Simulation summary

formula & space group & system & method & bulk modulus [GPa] & experiment \\
\hline
wurtzite GaN & - & - & PET-OMAD-S (machine-learned potential) & 182 & bulk modulus 195 GPa (wurtzite) \\
otavite (CdCO3) & R-3c & - & PET-OMAD-S (machine-learned potential) & 100 & bulk modulus 97 GPa (calcite structure, powder, 300 K, high-pressure energy-dispersive XRD) \\
ordered Mg$_{0.5}$Zn$_{0.5}$Te & P3m1, No. 156 & - & PET-OMAD-S (machine-learned potential) & 41 & - \\
ordered HgS$_{0.5}$Se$_{0.5}$ & P3m1, No. 156 & - & PET-OMAD-S (machine-learned potential) & 53 & - \\
HfRuN & P3m1 & - & MACE-MPA-0 (machine-learned potential) & 143 & - \\
WTaCSi & P3m1, No. 156 & - & DFT-PBEsol & 264 & - \\
ordered Sc$_{0.5}$Al$_{0.5}$N & P-4m2, No. 115 & biaxially strained by -0.8% in the (001) plane & DFT-PBEsol & 173 & - \\
TiAg2Al & P4mm & - & DFT (r2SCAN) & 114 & - \\
YScGaN3 & P3m1 & - & PET-MAD-S 1.6 (machine-learned potential) & 187 & - \\
NbRh3 & Pm-3m & - & DFT-PBEsol & 284 & - \\
zinc-blende BeSe & F-43m & - & PET-OMAD-S (machine-learned potential) & 76 & bulk modulus 92 GPa (zincblende) \\
antiperovskite Sr3PbO & Pm-3m & - & DFT-PBEsol & 46 & - \\